| Crystal | Symmetry | Case | experiment | Method | Remark | Result |
|---|---|---|---|---|---|---|
| ordered CuS<sub>0.5</sub>Te<sub>0.5</sub> | P-4m2 | - | - | PET-OMat-S (machine-learned potential) | - | bulk modulus B<sub>0</sub> 71 GPa |
| Al2B2P3As | P3m1 | - | - | PET-OMat-S (machine-learned potential) | without LO-TO splitting | highest-frequency Γ mode without LO–TO splitting 711 cm-1 |
| Al2Ga3P3Se3 | Pm | - | - | r²SCAN | doubtful | m<sub>e</sub>* 0.25 m_e |
| Be<sub>2</sub>SbN<sub>3</sub> | Cmc2<sub>1</sub> | - | - | PET-OMAD-S (machine-learned potential) | - | cell volume per atom 9.7 Å³ per atom |
| BaMg3La2 | P4/mmm | - | - | GGA-PBEsol | - | DOS within ~0.2 eV of E<sub>F</sub> 0.933 states/eV per atom; VRH shear modulus G 17.36 GPa; VRH Young's modulus 43.23 GPa; C<sub>11</sub> 37.83 GPa; C<sub>12</sub> 21.96 GPa; C<sub>13</sub> 23.75 GPa |
| ordered Rb<sub>0.6</sub>Li<sub>0.4</sub>I | Immm | - | - | AK13 | - | m<sub>e</sub>* 0.71 m_e |
| MgZr<sub>3</sub>N | Pmmm | - | - | GGA-PBEsol | - | frequency of the lowest Γ-point optical mode (negative values denote imaginary frequencies) 132.3 cm-1 |
| ZrZn<sub>5</sub> | Cmmm | - | - | r2SCAN+SOC | - | cell volume per atom 15.6 Å³ per atom |
| In<sub>2</sub>Ga<sub>2</sub>NSb<sub>3</sub> | P3m1 | +3.6% shear strain between [11-20] and [0001] | - | GGA-PBEsol | - | DOS within ~0.2 eV of E<sub>F</sub> 0.196 states/eV per atom; strain energy E<sub>s</sub> 2.146 meV/atom; shear stress 0.734 GPa |
| Li<sub>3</sub>LaAs<sub>2</sub> | P-3m1 | on the lattice of Li3LaSb2 | - | HSE | - | computed band gap 1.12 eV |
| CaLa<sub>2</sub>ZrO<sub>6</sub> | R-3 | - | - | GGA-PBEsol | - | formation energy from the elements -3.40 eV atom⁻¹ |
| Sc<sub>3</sub>GeSe<sub>2</sub> | Immm | -3% uniaxial strain along [100] | - | r²SCAN | without LO-TO splitting | highest-frequency Γ mode without LO–TO splitting 269 cm-1 |
| chalcopyrite CdGeAs2 | I-42d | - | highest zone-centre phonon = 273.7 cm⁻¹ (room-temperature micro-Raman) | SevenNet-0 (machine-learned potential) | without LO-TO splitting | highest-frequency Γ mode without LO–TO splitting 225 cm-1 |
| In<sub>2</sub>SMoO<sub>8</sub> | Cmmm | - | - | GGA-PBEsol | - | polycrystalline transverse sound velocity 3.630 km s⁻¹; Debye temperature Θ<sub>D</sub> from the average sound velocity 540.2 K |
| cubic perovskite CsHgF<sub>3</sub> | Pm-3m | -1.2% biaxial strain in the (111) plane | - | DFT-LDA | - | computed direct band gap 3.023 eV |
| Ga<sub>9</sub>NAs<sub>8</sub> | P31m | - | - | HSE03 | - | computed band gap 0.23 eV |
| RbMg<sub>2</sub>BO<sub>3</sub>Br<sub>2</sub> | R32 | - | - | SevenNet-l3i5 (machine-learned potential) | - | formation energy from the elements -2.31 eV atom⁻¹ |
| KScIn<sub>2</sub>I<sub>5</sub>Cl | P1 | - | - | HSE | without LO-TO splitting | highest-frequency Γ mode without LO–TO splitting 288 cm-1 |
| Al<sub>3</sub>P<sub>2</sub>As | C222 | - | - | PET-OMat-S (machine-learned potential) | - | Debye temperature Θ<sub>D</sub> from the average sound velocity 474.1 K |
| gamma-magnesium orthosilicate | - | +3% uniaxial strain along [111] | unstrained Mg2SiO4 (Pnma): optical gap = 8.4 eV (optical absorption and reflectivity) | HSE | - | computed band gap 6.67 eV |
| Al<sub>3</sub>B<sub>2</sub>P<sub>3</sub>As<sub>2</sub> | R3m | +0.75% biaxial strain in the (0001) plane | - | MACE-MPA-0 (machine-learned potential) | - | frequency of the lowest Γ-point optical mode (negative values denote imaginary frequencies) 65.14 cm-1 |
| NbSnS<sub>4</sub> | C2/m | - | - | PBEsol+DMFT | - | maximum long-time d-shell magnetic moment in the paramagnetic phase 0.223 μ_B; largest instantaneous d-shell magnetic moment 1.671 μ_B; m*/m<sub>band</sub> 1.143 |
| Be<sub>2</sub>Hg<sub>2</sub>ZnS<sub>5</sub> | I-4m2 | - | - | MACE-MPA-0 (machine-learned potential) | - | cell volume per atom 19.9 Å³ per atom |
| TaWS<sub>3</sub>Se | P3m1 | - | - | HSE06+D3(BJ) | - | cell volume per atom 18.1 Å³ per atom |
| NbIr | Cmmm | - | NbIr (L1_0, P4/mmm): density = 15.2 g/cm³ | GGA-PBEsol | - | calculated density 15.11 g/cm3; average nearest-neighbor distance ⟨d<sub>NN</sub>⟩ 2.747 angstrom; length of lattice vector a 6.528 angstrom; lattice constant b 6.741 angstrom; c lattice constant 2.848 angstrom; average distance from the Nb site to its 11 nearest neighbors 2.783 angstrom |
| wurtzite InAs | P63mc | - | - | r²SCAN | - | maximum zone-centre vibrational frequency of the computational cell 221.7 cm-1 |
| In2GaAlP4 | Cm | - | - | GFN1-xTB (tight binding) | - | cell volume per atom 23.9 Å³ per atom |
| SnB<sub>2</sub>TiO<sub>6</sub> | R-3 | +0.8% biaxial strain in the (11-20) plane | - | GGA-PBEsol | - | strain energy E<sub>s</sub> 0.959 meV/atom; mean in-plane stress (negative in compression) 1.724 GPa |
| LaIn<sub>2</sub>SbTe<sub>6</sub> | Pm | - | - | r²SCAN | doubtful: it includes the strain energy of another functional's geometry | formation energy from the elements -0.67 eV atom⁻¹ |
| Rb<sub>2</sub>HOBr | P2<sub>1</sub>/m | - | - | optPBE-vdW | - | formation energy from the elements -1.67 eV atom⁻¹ |
| InRh<sub>2</sub>Si | P4/mmm | on the lattice of MgRh2Si | - | GGA-PBEsol | - | DOS within ~0.2 eV of E<sub>F</sub> 0.407 states/eV per atom; Fermi velocity averaged over the Fermi surface 4.746 10⁵ m/s; free-carrier plasma energy averaged over all directions 5.351 eV; bare in-plane plasma frequency ω<sub>p</sub>,ab 5.234 eV; unscreened plasma frequency along c 5.578 eV; ⟨ρλ⟩ (orientational average) 11.97 10⁻¹⁶ Ω m² |
| cubic aluminum arsenide | - | -0.75% biaxial strain in the (110) plane | - | DFT-LDA | - | strain energy E<sub>s</sub> 1.243 meV/atom; mean in-plane stress (negative in compression) -1.161 GPa |